Task: estimate the r²SCAN result for PdCu2Ti [P4/mmm].
Answer: volume per atom 13.7 Å³/atom

Task: estimate the rVV10 result for NbTiSe4 [P2/m] (+2% (001) biaxial strain, out-of-plane dimension fixed).
Answer: theoretical band gap E_g 0.00 eV

Q: What does LDA give for RhKCs2H6 [Fm-3m]?
A: The Voigt–Reuss–Hill shear modulus is 14.33 GPa, the modulus of elasticity (Hill average) is 36.67 GPa, the single-crystal elastic constant C11 is 43.33 GPa, the single-crystal elastic constant C12 is 19.87 GPa and the single-crystal elastic constant C44 is 16.38 GPa.

Q: What does GGA-PBEsol give for pyrochlore lutetium dititanate ((001) in-plane biaxial strain of +1%) (remark: without LO-TO splitting)?
A: The top zone-centre optical mode is 779 cm^-1.

Task: estimate the MACE-MPA-0 (machine-learned potential) result for Ga3TiPt4Ge4 [P-43m].
Answer: isotropic aggregate V_P 3.656 km s⁻¹, polycrystalline transverse sound velocity 1.549 km s⁻¹ and θ_D^el 198.3 K

Task: estimate the PBEsol+SOC result for PdNO2F6 [Cmmm] (at a pressure of 1.5 GPa).
Answer: net magnetic moment μ 0.09 Bohr magnetons per atom

Q: What does r²SCAN give for CaAgCuSi2 [I-4m2] (at 6 GPa)?
A: The volume per atom is 16.6 Å³/atom.

Task: estimate the r2SCAN+rVV10 result for Ge2STe [Pmn21] (remark: without LO-TO splitting).
Answer: top zone-centre optical mode 312 cm^-1

Task: estimate the RPA@r2SCAN result for PtSe [P42/mmc].
Answer: formation energy from the elements -0.32 eV per atom

Q: What does SG4 give for Ta2Nb2Pt [Cm]?
A: The theoretical band gap E_g is 0.00 eV.

Q: What does LDA (VWN) give for Al4CuAg2Pt [P3m1]?
A: The DOS near E_F (about ±0.2 eV) is 0.182 states/eV per atom.

Q: What does r²SCAN give for CaP2O6 [C2/m]?
A: The formation energy from the elements is -2.50 eV per atom.
When CaP2O6 (amorphous) is measured, the formation enthalpy is -587 kcal/mol, or -2.828 eV/atom (298 K).

Task: estimate the MS-B86bl result for KSe4S4 [I-4].
Answer: theoretical band gap E_g 0.00 eV

Q: What does r²SCAN give for SnIn3Ni2 [Fmm2]?
A: The volume per atom is 18.5 Å³/atom.

Q: What does r2SCAN+rVV10 give for GeSe2 [P63mc] (-4.5% biaxial strain in the (0001) plane) (remark: doubtful)?
A: The minimum optical phonon frequency ω_min at the Γ point (imaginary modes negative) is 20.66 cm^-1.

Q: What does HSE give for BiAl2Ni3 [P-6m2]?
A: The DOS near E_F (about ±0.2 eV) is 0.258 states/eV per atom, the Voigt–Reuss–Hill shear modulus is 52.40 GPa, the modulus of elasticity (Hill average) is 138.5 GPa, the single-crystal elastic constant C11 is 202.4 GPa, the single-crystal elastic constant C12 is 101.2 GPa and the single-crystal elastic constant C13 is 72.61 GPa.

Q: What does GGA-PBEsol give for AuS2 [Pa-3]?
A: The DOS near E_F (about ±0.4 eV) is 0.428 states/eV per atom, the single-crystal elastic constant C11 is 62.34 GPa, the single-crystal elastic constant C12 is 100.6 GPa and the single-crystal elastic constant C44 is 22.45 GPa.

Task: estimate the AM05 result for SrRa4O5 [I4/m] (same cell size and shape as Ba4SrO5).
Answer: theoretical lowest direct bandgap 1.782 eV

Task: estimate the r²SCAN result for Cu3Au4 [I4/mmm].
Answer: volume per atom 15.0 Å³/atom

Task: estimate the GGA-PBEsol result for AlGaZn3 [P63mc].
Answer: bulk modulus K 81 GPa

Q: What does GGA-PBEsol give for Pt6MoMg [P4/mmm]?
A: The volume per atom is 15.0 Å³/atom.

Q: What does HSE give for tricalcium diarsenide [P-3m1] (remark: doubtful: it relaxed to a cell whose proportions differ from the given one's by over 8%)?
A: The formation energy from the elements is -1.27 eV per atom.

Task: estimate the HSE result for lithium tetrabromozincate [I-4].
Answer: volume per atom 28.0 Å³/atom
Experiment gives Li2ZnBr4 (Pnma) a volume of 24.79 Å³/atom (diffraction).

Task: estimate the GGA-PBEsol result for Al2Zn4Ag [C2/m].
Answer: theoretical band gap E_g 0.00 eV

Task: estimate the GGA-PBEsol result for Sn2AgYS4 [P2/m].
Answer: formation energy from the elements -0.85 eV per atom

Q: What does GGA-PBEsol give for CdAgPdHf [F-43m] (remark: without LO-TO splitting)?
A: The top zone-centre optical mode is 155 cm^-1.

Q: What does mBEEF give for YLaAl4 [F-43m]?
A: The DOS near E_F (about ±0.2 eV) is 0.614 states/eV per atom.

Task: estimate the OFR2 result for Rh2MoW [Cmmm].
Answer: DOS near E_F (about ±0.2 eV) 0.544 states/eV per atom

Q: What does LDA give for SiSSe [C2/m] (at a pressure of 2 GPa) (remark: doubtful: it relaxed to a cell whose proportions differ from the given one's by over 8%; without LO-TO splitting)?
A: The top zone-centre optical mode is 577 cm^-1.

Q: What does BEEF-vdW give for BiAu2Ni3 [P-6m2]?
A: The volume per atom is 17.8 Å³/atom.

Q: What does HSE give for rocksalt gallium mononitride [Fm-3m]?
A: The theoretical lowest direct bandgap is 4.223 eV.
Experiment gives GaN (2H, P63mc) a band gap of 3.4 eV.

Q: What does LDA give for Ca4Ba2P2SbAs [I4mm]?
A: The electron effective mass m* is 0.29 m0.